DFT results

We ran DFT (PBE) on CoNiGeSi (P2$_1$, #4) and found that its energy of formation is -0.32 eV/atom.
We ran DFT (PBEsol) on a 2D sheet of GeSb$_2$Te$_4$ (remark: doubtful) and found that its ionization energy is 4.25 eV.
We ran non-SCC DFTB+LJ (tight binding) on a sheet of MoS2 (+1% uniaxial strain along a shortest lattice vector, other dimensions held) and found that its hole mass (harmonic mean over directions) is 0.663 m_e, its energy relative to the unstrained cell is 1.500 meV/atom and its uniaxial stress, positive in tension is 1.543 N/m.
We ran PBE+D3(BJ) on InS (P$\bar{6}$m2, #187) and found that its volume is 26.2 Å³/atom. Experiment gives InS (Pnnm) a volume of 23.29 Å³/atom (diffraction).
When a sheet of W2S3Se (+3% uniaxial strain along a shortest lattice vector, other dimensions held) is calculated with DFT (r2SCAN) (remark: doubtful), the electron affinity is 3.70 eV.
We ran DFT (LDA) on laurite (RuS$_2$) and found that its computed smallest direct gap is 0.709 eV. Experimentally, it has a smallest direct gap of 1.85 eV.
When WMo$_3$SSe$_7$ (P3m1, #156) is calculated with LDA+SOC, the computed band gap is 0.65 eV.
When Mg$_3$Au (P6$_3$/mmc, #194) is calculated with DFT (PBE), the energy of formation is -0.40 eV/atom.
When a 2D sheet of Bi$_2$S$_3$ (on the lattice of Bi2Se3) is calculated with HSE06@PBE, the computed smallest direct gap is 2.014 eV.
We ran PBE+D3 on Sb (Cmce, #64) (at 2 GPa) and found that its density of states within about 0.4 eV of the Fermi level is 0.338 states/eV per atom.
We ran SevenNet-0 (machine-learned potential) on Hg6PAs3 (R-3m) (remark: doubtful: it relaxed to a cell whose proportions differ from the given one's by over 8%; without LO-TO splitting) and found that its top optical phonon is 126 cm-1.
We ran DFT (PBEsol) on CoAg (Pm$\bar{3}$m, #221) (remark: doubtful) and found that its mean Fermi velocity is 3.120 10⁵ m/s.
When Ge$_2$NBr (Pmn2$_1$, #31) is calculated with rev-vdW-DF2, the mean electron mass is 0.30 m_e.
We ran DFT (LDA) on NaCuTe (P4/nmm, #129) and found that its mean electron mass is 0.10 m_e.
When ordered Ta$_{0.5}$Nb$_{0.5}$C (R$\bar{3}$m, #166) is calculated with DFT (PBE) (remark: without LO-TO splitting), the top optical phonon is 659 cm-1.
We ran DFT (PBE) on BaSrIn2O5 (Cc) and found that its bulk modulus is 93 GPa.
We ran DFT (PBEsol) on Ba$_2$ZrPbO$_6$ (P4/mmm, #123) and found that its hole mass (harmonic mean over directions) is 1.134 m_e.
We ran DFT (r2SCAN) on Ir$_2$AgCuAl$_{12}$ (P3m1, #156) and found that its energy of formation is -0.31 eV/atom.
We ran SevenNet-l3i5 (machine-learned potential) on Heusler VFe$_2$Al and found that its volume is 11.6 Å³/atom.
We ran PBE+D3(BJ) on a 2D sheet of BiSb$_3$S$_6$ and found that its ionization energy is 5.85 eV.
We ran DFT (PBEsol) on ZnGeN2 (P3m1) (+2.25% biaxial strain in the (0001) plane) (remark: without LO-TO splitting) and found that its top optical phonon is 748 cm-1. In the lab, unstrained ZnGeN2 (Pna21) shows a highest zone-centre phonon of 785.9 cm⁻¹ (single crystal, polarized micro-Raman).
We ran DFT (PBEsol) on anti-CdCl2-type Cs2O (R-3m) (-1.2% biaxial strain in the (0001) plane) (remark: doubtful) and found that its static permittivity is 11.5.
We ran MEAM (force field) on Ni$_2$Cu$_5$ (R$\bar{3}$m, #166) (+2.4% biaxial strain in the (0001) plane) and found that its energy relative to the unstrained cell is 11.45 meV/atom and its mean in-plane stress, positive in tension is 6.151 GPa.
When a 2D sheet of ScTeCl (-2% uniaxial strain along a shortest lattice vector) is calculated with r²SCAN+rVV10, the mean electron mass is 0.90 m_e.